monoclinic Sn₃Ge₂S₂Se₈ (Cm, no. 8) by sX-LDA → computed minimum direct band gap 0.681 eV
monoclinic AgGaTe₂ (P2₁/c, no. 14) by PBEsol → computed E_gap 0.4 eV [experimental value: AgGaTe2 (I-42d): band gap = 1.32 eV]